HSE06@PBE predicts that O-form phosphorus pentoxide has a calculated smallest direct gap of 7.847 eV. When unstrained WC (hexagonal, P-6m2) is measured, a = 2.9, c = 2.83 Å. When unstrained WC (simple hexagonal, P-6m2) is measured, the density is 15.7 g/cm³. DFT (PBE) gives delta-tungsten carbide (biaxial ε_∥ = -0.5%, (0001) plane) a lattice parameter a of 2.910 Å, a cell length c of 2.855 Å, a crystallographic density D_x of 15.54 g/cc, an average nearest-neighbor distance of 2.204 Å, a shortest W nearest-neighbour distance of 2.204 Å and a longest W–neighbour distance in the first coordination sphere of 2.204 Å. DFT-LDA predicts that the Ag-Cu-Ni-Al compound Ag2Cu3NiAl2 (space group R3m) (under 3 GPa) has a D(E) averaged from about 0.2 eV below to about 0.2 eV above E_F of 0.325 states/eV per atom. PET-OMat-S (machine-learned potential) gives Pd3Mn3AsP2 (space group P-6) an enthalpy of formation of -0.4 eV atom⁻¹. DFT (PBE) predicts that Ti3HfSi2Ge2 (space group Pm) has an atomic volume of 16 Å^3/atom. PET-OMat-S (machine-learned potential) gives Ni2PAs (space group Amm2) (+4.5% uniaxial strain along [010]) an atomic volume of 14 Å^3/atom. Experimentally, InN (Fm-3m) has a bulk modulus of 170 GPa. DFT (PBE) gives rock-salt indium nitride a K_0 of 156 GPa. DFT (PBEsol) predicts that Ni4Pt4Ge3Si5 (space group Pm) (ε = +3.6% along [010], all other strain components zero) has an average nearest-neighbor distance of 2.372 Å, a shortest Ni nearest-neighbour distance of 2.310 Å and a longest Ni–neighbour distance in the first coordination sphere of 2.919 Å. DFT (PBEsol) gives molybdenum oxide (Mo3O) (space group P-31c) (under 3 GPa) a D(E) averaged from about 0.4 eV below to about 0.4 eV above E_F of 0.796 states/eV per atom. DFT (PBE) predicts that Ta2Si3C5 (space group P3m1) (+1.5% uniaxial strain along [0001]) has a D(E) averaged from about 0.2 eV below to about 0.2 eV above E_F of 0.236 states/eV per atom, a strain energy E_s of 3.088 meV/atom and an axial stress under uniaxial loading (tensile positive) of 5.431 GPa. DFT-LDA gives ordered In0.5Al0.5P (space group P-4m2) an atomic volume of 22 Å^3/atom. DFT (PBEsol) predicts that CdBeNCl (space group P3m1) (under 20 GPa) has a lowest zone-centre optic mode frequency (negative when imaginary) of 64.90 cm-1. MACE-MPA-0 (machine-learned potential) predicts that SiGeO4 (space group Cmmm) has a polycrystalline shear modulus in the Voigt-Reuss-Hill approximation of 166.9 GPa, a Young's modulus E in the Hill approximation of 408.4 GPa, a VRH Poisson's ratio of 0.223, a polycrystalline P-wave velocity of 9.547 km s⁻¹, a polycrystalline transverse sound velocity of 5.700 km s⁻¹ and a Debye temperature from elastic constants of 907.3 K. DFT (PBE) gives ordered InAs0.5Sb0.5 (space group P-4m2) (biaxial ε_∥ = -2.25%, (100) plane) an atomic volume of 32 Å^3/atom. DFT (PBE) gives iron aluminum boride (Fe2AlB2) (space group Cmmm) (biaxially strained by +1.6% in the (001) plane, cell otherwise fixed) (remark: doubtful) a strain energy E_s of 7.540 meV/atom. DFT (PBEsol) gives niobium vanadium oxide (NbV3O8) (space group C222) an enthalpy of formation of -2.5 eV atom⁻¹.